Calculations on P4Re3V (Pmm2) with LDA yield a density of states within about 0.2 eV of the Fermi level of 0.415 states/eV per atom.
Calculations on WMoTe4 (P21/m) (+2.4% biaxial strain in the (001) plane, other dimensions held) with rVV10 (remark: doubtful) yield an energy relative to the unstrained cell of 14.52 meV/atom.
With PBE+D3(BJ), we obtain for Br6CdGe (R3) an energy of formation of -0.82 eV/atom.
With SCAN, we obtain for KBiHf2O6 (Pmm2) a volume of 13.9 Å³/atom.
With r²SCAN, we obtain for Al2Ga2InN6Sc (Cm) a volume of 12.2 Å³/atom.
Calculations on Ge2Te5V2 (P-3m1) with GGA-PBEsol yield a net moment of 0.46 μB/atom.
Calculations on RuCoNi2Ge4 (Pm) (+3% biaxial strain in the (001) plane) with GGA-PBE yield a density of states within about 0.4 eV of the Fermi level of 0.471 states/eV per atom.
Calculations on Al4SSe2Te (P3m1) with HSE06 yield a theoretical band gap of 1.21 eV.
Calculations on MgZnO2 (P-4m2) (at 10 GPa) with rigid-ion Morse (force field) yield a volume of 11.2 Å³/atom.
With vdW-DF-C09, we obtain for Cs2S (Pnma) (remark: doubtful) a hole mass (harmonic mean over directions) of 1.737 m_e.
Calculations on ordered Al0.25Ga0.75N (Cc) with PET-OMAD-S (machine-learned potential) yield an energy relative to the Cm order with 42% unlike pairs of -0.376 meV/atom.
With PET-OMat-S (machine-learned potential), we obtain for KEuPd5Cu5 (Cmm2) a bulk modulus of 92 GPa.
With LDA, we obtain for Cd2ZnF6 (Immm) an energy of formation of -2.50 eV/atom.
In experiments on unstrained BaZr0.5Sn0.5O3 (alloy, Pm-3m), the band gap is 4.2 eV (UV-vis diffuse reflectance at room temperature). With GGA-PBEsol, we obtain for Ba2O6SnZr (P4/mmm) (uniaxial strain ε = -1.5% along [001]) a theoretical band gap of 2.54 eV.
With MACE-MPA-0 (machine-learned potential), we obtain for B2 AlRu (Pm-3m) (+1.2% equibiaxial strain in (001)) an energy relative to the unstrained cell of 4.795 meV/atom and a mean in-plane stress, positive in tension of 4.606 GPa.
Experimentally, unstrained GeTe (rhombohedral, R3m) has a = 4.164, c = 10.69 Å (298 K, hexagonal axes) and a density of 6.19 g/cm³. With GGA-PBEsol, we obtain for alpha-GeTe (R3m) (+1.5% equibiaxial strain in (0001)) a lattice constant a of 4.225 Å, a lattice constant c of 10.32 Å, a density of 6.250 g/cm³, a mean distance to the nearest neighbour of 2.855 Å, a shortest distance from Ge to its first shell of neighbours of 2.855 Å and a longest distance from Ge to its first shell of neighbours of 3.128 Å.
With GGA-PBEsol, we obtain for NbO4V (Pmn21) (uniaxial strain ε = +2.25% along [010]) a longest distance from Nb to its first shell of neighbours of 2.174 Å and a mean transverse strain of -0.884 %.
With MACE-MPA-0 (machine-learned potential), we obtain for CoGePt5Si5 (Pm) an energy of formation of -0.53 eV/atom.
With GGA-PBE, we obtain for a freestanding sheet of ReS4V an electron affinity of 4.53 eV.
Calculations on O6Pb2ScTa (Amm2) with SevenNet-0+D3(BJ) (machine-learned potential) yield a volume of 13.9 Å³/atom.
Calculations on LuNaSSe (I41md) (uniaxial strain ε = +1% along [110]) with GGA-PBE yield a lattice constant a of 5.629 Å, a lattice constant c of 11.69 Å, a density of 5.542 g/cm³, a mean distance to the nearest neighbour of 2.732 Å, a shortest distance from S to its first shell of neighbours of 2.654 Å and a longest distance from S to its first shell of neighbours of 2.998 Å.
With LDA, we obtain for MgZnGe2O6 (R3) a bulk modulus of 197 GPa.
Experimentally, BiI3 (R-3) has an electronic permittivity of 6.4 (along c), a refractive index of 3.13 (single crystal, at 1000 nm) and a size of the birefringence of 0.22 (single crystal, at 1200 nm, 295 K, uniaxial negative). Calculations on BiI3 (P-31m) with PBE+D3(BJ) yield a lowest optical phonon at the zone centre (negative if imaginary) of 34.56 cm⁻¹, a mean electronic relative permittivity of 6.821, a long-wavelength refractive index (mean over directions) of 2.612 and a birefringence (extraordinary less ordinary index) of -0.327.
In the lab, BiOCl (P4/nmm) shows a formation enthalpy of -366.9 kJ/mol (298.15 K). Calculations on BiOCl (Pnma) with r2SCAN+D4 (remark: doubtful: it includes the strain energy of another functional's geometry) yield an energy of formation of -1.40 eV/atom.
Calculations on Pb6S7Zn (R-3m) with r²SCAN yield a hole mass (harmonic mean over directions) of 0.150 m_e.
Calculations on Sr2SbNbO6 (I4/m) with AM05 yield a theoretical smallest direct gap of 1.180 eV.
With GGA-PBEsol, we obtain for 2H-BaMnO3 (P63/mmc) (-1.5% equibiaxial strain in (0001)) a strain normal to the (0001) plane of 0.309 %.
Calculations on BiO4Sb (Cmmm) with HSE06@PBE yield a theoretical band gap of 1.86 eV.
With GGA-PBE, we obtain for a freestanding sheet of O3PTi a work function of 4.46 eV.
With GGA-PBEsol, we obtain for MgO6Sn2Zn (R3) (+2% equibiaxial strain in (0001)) a volume of 11.7 Å³/atom.
With SevenNet-0 (machine-learned potential), we obtain for HfTi2O6 (C2) an energy of formation of -3.13 eV/atom.
With GGA-PBEsol, we obtain for KLaO6Ti2 (P4/mmm) (shear strain of +1.2% between the [100] and [001] directions) a mean distance to the nearest neighbour of 2.088 Å, a shortest distance from La to its first shell of neighbours of 2.632 Å and a longest distance from La to its first shell of neighbours of 2.748 Å.